Calculated properties

Experimentally, unstrained Ba2LaNbO6 (C2/m) has a volume of 15.61 Å³/atom (300 K, diffraction). Calculations on Ba2LaNbO6 in C2/m (-3.6% biaxial strain in the (001) plane) with r2SCAN yield a volume of 15.6 Å³/atom.
Calculations on AlCu₂Ru in #225 (lattice parameters set to ZrCu₂Al values) with PBEsol (remark: without LO-TO splitting) yield a highest zone-center phonon frequency of 191 cm-1.
Calculations on NiCdNaF₆ in #163 with r2SCAN yield a net magnetic moment of 0.00 μB/atom.
With PBEsol, we obtain for an atomically thin sheet of TiSSe a lattice constant a of 3.408 Å, a mean distance to the nearest neighbour of 2.440 Å, a height between the outermost atoms of 2.970 Å, a shortest distance from Se to its first shell of neighbours of 2.551 Å and a longest distance from Se to its first shell of neighbours of 2.551 Å.
Experimentally, Pb4Pt (P4/nbm) at ambient pressure has a volume of 26.55 Å³/atom (diffraction). With PBE, we obtain for Pb₄Pt in #125 (at 4.5 GPa) a volume of 26.7 Å³/atom.
With SevenNet-l3i5+D3(BJ) (machine-learned potential), we obtain for Ba2ZrTiO6 in Amm2 a volume of 14.3 Å³/atom.
With PBE, we obtain for Si4GeC3 in Cm a volume of 12.8 Å³/atom.
With PBE, we obtain for ordered Sr₀.₅Ca₀.₅ in #166 (remark: doubtful: it includes the strain energy of another functional's geometry) a formation energy of 0.03 eV/atom.
With r2SCAN, we obtain for an atomically thin sheet of SbI₃ (antimony(III) iodide) (both in-plane lattice constants changed by -1.6%) a calculated smallest direct gap of 2.548 eV.
With rev-vdW-DF2, we obtain for SnTaSe₄ in #164 a density of states within about 0.2 eV of the Fermi level of 0.347 states/eV per atom.
With PW91, we obtain for Li₄AsH in #88 (under uniaxial strain of -2.25% in the [001] direction) a hole mass (harmonic mean over directions) of 1.025 m_e.
Calculations on an atomically thin sheet of AuBr (aurous bromide) with HSE06 yield an electron affinity of 5.36 eV.
In the lab, unstrained ZnGeN2 (Pna21) shows a highest zone-centre phonon of 785.9 cm⁻¹ (single crystal, polarized micro-Raman). With PET-OMAD-S+D3(BJ) (machine-learned potential), we obtain for ZnGeN₂ (zinc germanium dinitride) in #160 (under uniaxial strain of -2% in the [0001] direction) (remark: without LO-TO splitting) a highest zone-center phonon frequency of 793 cm-1.
With PBEsol, we obtain for ordered Sr₀.₅Ba₀.₅PbS₃ in #121 (remark: doubtful) a density of states within about 0.2 eV of the Fermi level of 0.060 states/eV per atom.
In the lab, ScN (Fm-3m) shows a bulk modulus of 221 GPa (powder, synchrotron XRD in a diamond anvil cell to 53.9 GPa). With LDA, we obtain for rock-salt ScN in Fm-3m a bulk modulus of 226 GPa.
Calculations on AlScLa₂O₆ in #123 (at 6 GPa) with PBE yield a lattice constant a of 5.483 Å, a lattice constant c of 3.945 Å, a density of 6.242 g/cm³, a mean distance to the nearest neighbour of 2.065 Å, a shortest distance from La to its first shell of neighbours of 2.741 Å and a longest distance from La to its first shell of neighbours of 2.767 Å.
With r2SCAN, we obtain for an atomically thin sheet of ordered Cd₀.₇₅Zn₀.₂₅I₂ a hole mass (harmonic mean over directions) of 0.530 m_e.
With LDA+U, we obtain for MgZnO2 in P4/mmm (+1.5% biaxial strain in the (001) plane) a volume of 9.4 Å³/atom.
With PBE, we obtain for MoTi in #65 (biaxially strained by +1% in the (001) plane, cell otherwise fixed) a density of states within about 0.2 eV of the Fermi level of 1.216 states/eV per atom, a mean Fermi velocity of 4.357 10⁵ m/s, an energy relative to the unstrained cell of 3.106 meV/atom and a mean in-plane stress, positive in tension of 3.715 GPa.
With MACE-MPA-0 (machine-learned potential), we obtain for ordered ZnSn₀.₅Ge₀.₅O₃ in #146 a volume of 10.8 Å³/atom.
As measured, CaCN2 (R-3m) has a = 3.68, c = 14.88 Å (F5_1 type) and a density of 2.29 g/cm³ (hexagonal, 298 K). With PBEsol, we obtain for CaCN₂ (calcium carbodiimide) in #166 a lattice constant a of 3.663 Å, a lattice constant c of 14.78 Å, a density of 2.324 g/cm³, a mean distance to the nearest neighbour of 1.538 Å, a shortest distance from C to its first shell of neighbours of 1.235 Å and a longest distance from C to its first shell of neighbours of 1.235 Å.
Calculations on ordered Cd₀.₅Zn₀.₅Al₂O₄ in #8 with SevenNet-0 (machine-learned potential) (remark: without LO-TO splitting) yield a highest zone-center phonon frequency of 729 cm-1.
With PBE+D3(BJ), we obtain for TaMoN2Br2 in P-6m2 a lowest optical phonon at the zone centre (negative if imaginary) of -420.3 cm⁻¹.
Experimentally, MgO (rocksalt, Fm-3m) has a highest zone-centre phonon of 401 cm⁻¹ (powder, IR absorption). Calculations on wurtzite MgO in P63mc with PBE (remark: without LO-TO splitting) yield a highest zone-center phonon frequency of 522 cm-1.